- MgTiPt<sub>2</sub>Bi<sub>2</sub> (I-42d): r2SCAN plasma frequency 0.33 eV, rms Fermi velocity 1.88 ×10⁵ m/s, resistivity times mean free path 943 ×10⁻¹⁶ Ω m², lowest plasma frequency 0.31 eV, highest plasma frequency 0.35 eV, resistivity times mean free path along best axis 786 ×10⁻¹⁶ Ω m²
- Ni<sub>3</sub>RuSi<sub>4</sub> (Pm): r2SCAN plasma frequency 3.56 eV, rms Fermi velocity 5.46 ×10⁵ m/s, resistivity times mean free path 22.2 ×10⁻¹⁶ Ω m², lowest plasma frequency 2.14 eV, highest plasma frequency 4.72 eV, resistivity times mean free path along best axis 12.3 ×10⁻¹⁶ Ω m²
- Sc<sub>3</sub>GaO (Cmcm): r2SCAN plasma frequency 3.24 eV, rms Fermi velocity 3.26 ×10⁵ m/s, resistivity times mean free path 17.0 ×10⁻¹⁶ Ω m², lowest plasma frequency 1.82 eV, highest plasma frequency 4.88 eV, resistivity times mean free path along best axis 8.51 ×10⁻¹⁶ Ω m²
- La<sub>2</sub>NiGe (P2<sub>1</sub>/m): r2SCAN plasma frequency 2.11 eV, rms Fermi velocity 2.37 ×10⁵ m/s, resistivity times mean free path 28.4 ×10⁻¹⁶ Ω m², lowest plasma frequency 1.81 eV, highest plasma frequency 2.46 eV, resistivity times mean free path along best axis 22.0 ×10⁻¹⁶ Ω m²
- Y<sub>6</sub>BSe<sub>3</sub>S<sub>2</sub> (C2/m): r2SCAN plasma frequency 3.98 eV, rms Fermi velocity 6.26 ×10⁵ m/s, resistivity times mean free path 20.1 ×10⁻¹⁶ Ω m², lowest plasma frequency 3.34 eV, highest plasma frequency 4.30 eV, resistivity times mean free path along best axis 17.0 ×10⁻¹⁶ Ω m²
- Sr<sub>4</sub>CrNb<sub>3</sub>O<sub>12</sub> (Im-3m): r²SCAN+U plasma frequency 2.43 eV, rms Fermi velocity 3.81 ×10⁵ m/s, resistivity times mean free path 33.7 ×10⁻¹⁶ Ω m², spin polarisation of current -100 %
- Ba2Pd4PtSn3 (P-4m2): r2SCAN plasma frequency 4.32 eV, rms Fermi velocity 5.36 ×10⁵ m/s, resistivity times mean free path 14.6 ×10⁻¹⁶ Ω m², lowest plasma frequency 2.61 eV, highest plasma frequency 4.96 eV, resistivity times mean free path along best axis 11.5 ×10⁻¹⁶ Ω m²
- ScTi<sub>2</sub>Zn<sub>6</sub> (P6/mmm): r2SCAN plasma frequency 3.90 eV, rms Fermi velocity 4.16 ×10⁵ m/s, resistivity times mean free path 14.2 ×10⁻¹⁶ Ω m², lowest plasma frequency 2.95 eV, highest plasma frequency 5.30 eV, resistivity times mean free path along best axis 7.66 ×10⁻¹⁶ Ω m²
- Ag5Au5Sn2 (C2/m): r2SCAN plasma frequency 6.19 eV, rms Fermi velocity 9.62 ×10⁵ m/s, resistivity times mean free path 12.9 ×10⁻¹⁶ Ω m², lowest plasma frequency 5.79 eV, highest plasma frequency 6.51 eV, resistivity times mean free path along best axis 12.0 ×10⁻¹⁶ Ω m²
- HoAl3 (R-3m): r2SCAN plasma frequency 3.90 eV, rms Fermi velocity 6.48 ×10⁵ m/s, resistivity times mean free path 22.5 ×10⁻¹⁶ Ω m², lowest plasma frequency 3.86 eV, highest plasma frequency 3.99 eV, resistivity times mean free path along best axis 21.6 ×10⁻¹⁶ Ω m²
- VCo<sub>2</sub>Al<sub>3</sub> (P4/mmm): r2SCAN plasma frequency 2.81 eV, rms Fermi velocity 3.43 ×10⁵ m/s, resistivity times mean free path 22.3 ×10⁻¹⁶ Ω m², lowest plasma frequency 1.99 eV, highest plasma frequency 3.14 eV, resistivity times mean free path along best axis 18.5 ×10⁻¹⁶ Ω m²
- MgTi<sub>5</sub>Ga<sub>3</sub> (P6<sub>3</sub>/mcm): r2SCAN plasma frequency 2.71 eV, rms Fermi velocity 2.43 ×10⁵ m/s, resistivity times mean free path 17.4 ×10⁻¹⁶ Ω m², lowest plasma frequency 1.62 eV, highest plasma frequency 4.10 eV, resistivity times mean free path along best axis 7.92 ×10⁻¹⁶ Ω m²
- Sc<sub>3</sub>Pd<sub>2</sub>Al (P4/mmm): r2SCAN plasma frequency 4.59 eV, rms Fermi velocity 4.57 ×10⁵ m/s, resistivity times mean free path 12.2 ×10⁻¹⁶ Ω m², lowest plasma frequency 3.38 eV, highest plasma frequency 5.09 eV, resistivity times mean free path along best axis 10.7 ×10⁻¹⁶ Ω m²
- LaYAl<sub>4</sub> (F-43m): r2SCAN plasma frequency 3.54 eV, rms Fermi velocity 3.34 ×10⁵ m/s, resistivity times mean free path 15.8 ×10⁻¹⁶ Ω m²
- Pt<sub>2</sub>RhGa (Fmmm): r2SCAN plasma frequency 3.45 eV, rms Fermi velocity 3.28 ×10⁵ m/s, resistivity times mean free path 15.1 ×10⁻¹⁶ Ω m², lowest plasma frequency 3.18 eV, highest plasma frequency 3.82 eV, resistivity times mean free path along best axis 13.2 ×10⁻¹⁶ Ω m²
- SrPd<sub>2</sub>CuGa<sub>4</sub> (R-3m): r2SCAN plasma frequency 5.89 eV, rms Fermi velocity 8.46 ×10⁵ m/s, resistivity times mean free path 12.6 ×10⁻¹⁶ Ω m², lowest plasma frequency 3.15 eV, highest plasma frequency 6.86 eV, resistivity times mean free path along best axis 9.62 ×10⁻¹⁶ Ω m²
- ErZnGa (P6<sub>3</sub>/mmc): r2SCAN plasma frequency 4.02 eV, rms Fermi velocity 5.77 ×10⁵ m/s, resistivity times mean free path 19.9 ×10⁻¹⁶ Ω m², lowest plasma frequency 2.59 eV, highest plasma frequency 4.57 eV, resistivity times mean free path along best axis 16.4 ×10⁻¹⁶ Ω m²
- TaPt<sub>6</sub>In (P4/mmm): r2SCAN plasma frequency 1.89 eV, rms Fermi velocity 3.81 ×10⁵ m/s, resistivity times mean free path 62.2 ×10⁻¹⁶ Ω m², lowest plasma frequency 1.80 eV, highest plasma frequency 2.05 eV, resistivity times mean free path along best axis 50.9 ×10⁻¹⁶ Ω m²
- MnFe<sub>3</sub>Co<sub>8</sub>Ga<sub>4</sub> (R-3m): r2SCAN plasma frequency 4.44 eV, rms Fermi velocity 4.59 ×10⁵ m/s, resistivity times mean free path 13.8 ×10⁻¹⁶ Ω m², lowest plasma frequency 3.59 eV, highest plasma frequency 4.81 eV, resistivity times mean free path along best axis 12.0 ×10⁻¹⁶ Ω m²
- YScMg6 (P4/mmm): r2SCAN plasma frequency 3.24 eV, rms Fermi velocity 3.30 ×10⁵ m/s, resistivity times mean free path 17.9 ×10⁻¹⁶ Ω m², lowest plasma frequency 3.22 eV, highest plasma frequency 3.27 eV, resistivity times mean free path along best axis 17.7 ×10⁻¹⁶ Ω m²
- Sr<sub>3</sub>Cu<sub>4</sub>Ag<sub>2</sub> (C2/m): r2SCAN plasma frequency 4.86 eV, rms Fermi velocity 7.71 ×10⁵ m/s, resistivity times mean free path 16.5 ×10⁻¹⁶ Ω m², lowest plasma frequency 3.92 eV, highest plasma frequency 5.28 eV, resistivity times mean free path along best axis 14.3 ×10⁻¹⁶ Ω m²
- Sc4NiPd2Ag (R-3m): r2SCAN plasma frequency 5.24 eV, rms Fermi velocity 5.30 ×10⁵ m/s, resistivity times mean free path 10.0 ×10⁻¹⁶ Ω m², lowest plasma frequency 5.07 eV, highest plasma frequency 5.32 eV, resistivity times mean free path along best axis 9.71 ×10⁻¹⁶ Ω m²
- Zr<sub>4</sub>Ag<sub>3</sub>Au (P4mm): r2SCAN plasma frequency 4.01 eV, rms Fermi velocity 4.77 ×10⁵ m/s, resistivity times mean free path 15.5 ×10⁻¹⁶ Ω m², lowest plasma frequency 3.79 eV, highest plasma frequency 4.11 eV, resistivity times mean free path along best axis 14.9 ×10⁻¹⁶ Ω m²
- ordered Mg<sub>0.5</sub>Zn<sub>1.5</sub>Ag (C2/m): r2SCAN plasma frequency 7.64 eV, rms Fermi velocity 12.2 ×10⁵ m/s, resistivity times mean free path 10.8 ×10⁻¹⁶ Ω m², lowest plasma frequency 7.23 eV, highest plasma frequency 8.26 eV, resistivity times mean free path along best axis 9.50 ×10⁻¹⁶ Ω m²
- Mg<sub>4</sub>NiCu (P4/mcc): r2SCAN plasma frequency 5.76 eV, rms Fermi velocity 7.70 ×10⁵ m/s, resistivity times mean free path 12.2 ×10⁻¹⁶ Ω m², lowest plasma frequency 5.11 eV, highest plasma frequency 6.06 eV, resistivity times mean free path along best axis 11.2 ×10⁻¹⁶ Ω m²
- Y3MgC (Pm-3m): r2SCAN plasma frequency 2.06 eV, rms Fermi velocity 3.27 ×10⁵ m/s, resistivity times mean free path 38.9 ×10⁻¹⁶ Ω m², spin polarisation of current -73 %
- Sc<sub>3</sub>SiSe (P2<sub>1</sub>/m): r2SCAN plasma frequency 2.10 eV, rms Fermi velocity 2.15 ×10⁵ m/s, resistivity times mean free path 26.1 ×10⁻¹⁶ Ω m², lowest plasma frequency 1.98 eV, highest plasma frequency 2.19 eV, resistivity times mean free path along best axis 23.9 ×10⁻¹⁶ Ω m²
- Ti<sub>2</sub>CoPd<sub>9</sub> (P4/mmm): r2SCAN plasma frequency 2.47 eV, rms Fermi velocity 2.31 ×10⁵ m/s, resistivity times mean free path 21.6 ×10⁻¹⁶ Ω m², lowest plasma frequency 1.85 eV, highest plasma frequency 2.73 eV, resistivity times mean free path along best axis 17.7 ×10⁻¹⁶ Ω m²
- MgIn<sub>4</sub>Ga (Pmmm): r2SCAN plasma frequency 7.95 eV, rms Fermi velocity 12.4 ×10⁵ m/s, resistivity times mean free path 10.1 ×10⁻¹⁶ Ω m², lowest plasma frequency 6.99 eV, highest plasma frequency 9.12 eV, resistivity times mean free path along best axis 8.14 ×10⁻¹⁶ Ω m²
- Zr<sub>4</sub>Ir<sub>3</sub>Pd (Pm): r2SCAN plasma frequency 3.17 eV, rms Fermi velocity 3.07 ×10⁵ m/s, resistivity times mean free path 16.5 ×10⁻¹⁶ Ω m², lowest plasma frequency 2.75 eV, highest plasma frequency 3.54 eV, resistivity times mean free path along best axis 13.4 ×10⁻¹⁶ Ω m²
- AuGa<sub>4</sub>Se<sub>7</sub> (Pmn2<sub>1</sub>): r²SCAN+rVV10 plasma frequency 2.03 eV, rms Fermi velocity 3.47 ×10⁵ m/s, resistivity times mean free path 43.6 ×10⁻¹⁶ Ω m², lowest plasma frequency 0.37 eV, highest plasma frequency 3.47 eV, resistivity times mean free path along best axis 15.1 ×10⁻¹⁶ Ω m²
- Pt (I4/mmm): r2SCAN plasma frequency 5.96 eV, rms Fermi velocity 4.83 ×10⁵ m/s, resistivity times mean free path 7.19 ×10⁻¹⁶ Ω m², lowest plasma frequency 5.84 eV, highest plasma frequency 6.21 eV, resistivity times mean free path along best axis 6.79 ×10⁻¹⁶ Ω m²; vs observed: Pt (Fm-3m): plasma energy 5.15 eV (Drude fit by eye to infrared optical constants)